DFT results

Task: estimate the PBE+D3(BJ) result for tetragonal Sn3MgO4 (P4mm, no. 99).
Answer: volume 17.2 Å3/atom

Q: What does PET-OMat-S (machine-learned potential) give for rhombohedral W3Nb4 (R3m, no. 160)?
A: The volume is 17.9 Å3/atom.

Task: estimate the LDA result for trigonal PtTe2 (P-3m1, no. 164).
Answer: volume 23.8 Å3/atom
When it is measured, the volume is 24.43 Å³/atom (diffraction).

Q: What does PBEsol give for hexagonal HfNb3N4 (P-6m2, no. 187)?
A: The volume is 10.6 Å3/atom.

Task: estimate the PBEsol result for alpha-Sn2P2O7 (under biaxial strain of -1.5% in the (001) plane).
Answer: volume 14.8 Å3/atom
Measurements on unstrained Sn2P2O7 (P-1) find a volume of 15.19 Å³/atom (293 K, diffraction).

Task: estimate the EAM (force field) result for cubic Laves phase TaCo2 (+3.6% strain applied along the [001] axis).
Answer: volume 13.2 Å3/atom
When unstrained TaCo2 (Fd-3m) is measured, the volume is 12.59 Å³/atom (diffraction).

Q: What does PET-OMat-S (machine-learned potential) give for alpha-Ti (P63/mmc)?
A: The volume is 17.3 Å3/atom.
As measured, Ti (P63/mmc) has a volume of 17.66 Å³/atom (diffraction).

Task: estimate the PET-MAD-S 1.6 (machine-learned potential) result for cubic Hf4Co7Ge6 (Im-3m, no. 229).
Answer: volume 13.8 Å3/atom

Task: estimate the Tersoff (force field) result for monoclinic ordered Si0.125Ge0.875 (Cm, no. 8) (under biaxial strain of -1% in the (010) plane).
Answer: volume 21.9 Å3/atom

Q: What does MACE-MPA-0 (machine-learned potential) give for rhombohedral PbSi6C7 (R3m, no. 160)?
A: The volume is 11.6 Å3/atom.

Task: estimate the PET-MAD-S 1.6 (machine-learned potential) result for monoclinic Bi2TiMoO8 (C2, no. 5).
Answer: volume 13.1 Å3/atom

Q: What does PBE+D3(BJ) give for tetragonal CuZnCl4 (P-4m2, no. 115) (under biaxial strain of -2.25% in the (001) plane)?
A: The volume is 23.0 Å3/atom.